- ScPb₂TaO₆ (P4/mbm, tetragonal): rVV10 computed lowest direct bandgap 1.879 eV
- Cs₂Mg₂Zn₆As₃P₃ (C2, monoclinic), C2 order with 67% unlike pairs: DFT-r2SCAN computed lowest direct bandgap 0.718 eV
- ordered Ga₀.₈Al₀.₂P (I4̄m2, tetragonal), at 1.5 GPa: WC computed lowest direct bandgap 1.448 eV
- KLiTlP (R3m): CAM-B3LYP computed lowest direct bandgap 3.650 eV
- CCl₂F₂ (dichlorodifluoromethane) (Fdd2, orthorhombic): HSE06+D3(BJ) computed lowest direct bandgap 7.451 eV
- C₄Cl₃CoO₄Si (R3, rhombohedral), at 3 GPa: HSE06+D3 computed lowest direct bandgap 5.313 eV
- C₂H₈BrNOGe (P1̄, triclinic), at 4.5 GPa: vdW-DF2 computed lowest direct bandgap 3.406 eV
- Mg5TeSe4 (Immm): r²SCAN+SOC computed lowest direct bandgap 1.449 eV
- MgY₂Te₄ (R3̄m, rhombohedral), on the lattice of MgBi2Te4: GW (G₀W₀@r²SCAN) computed lowest direct bandgap 2.847 eV
- C4H10N4O2 (P-1), at 4 GPa: r²SCAN0 computed lowest direct bandgap 7.534 eV
- SnPSe (Pnna, orthorhombic), -3% biaxial strain in the (001) plane: DFT-HSE06 computed lowest direct bandgap 2.375 eV
- In₃BP₄ (Amm2, orthorhombic), on the lattice of Ga3BP4: SCAN+rVV10 computed lowest direct bandgap 0.372 eV
- MgZn3Te4 (P-4m2): r²SCANh computed lowest direct bandgap 2.605 eV [experiment: MgZn3Te4 (alloy, F-43m): band gap 2.4 eV (UV-vis-NIR transmittance)]
- MgGeO₃ (magnesium metagermanate) (R3, rhombohedral): DFT-HSE06 computed lowest direct bandgap 4.745 eV [experiment: MgGeO3 (Pbca): optical gap 5.68 eV (polycrystal, 295 K, diffuse reflectance)]
- hexachlorobenzene (C₆Cl₆): HSE06+D3 computed lowest direct bandgap 4.648 eV
- RuAsSe (P2₁, monoclinic), +3% biaxial strain in the (001) plane: DFT-HSE06 computed lowest direct bandgap 1.811 eV, strain energy E_s 32.62 meV per atom, average in-plane stress (tensile positive) 9.612 GPa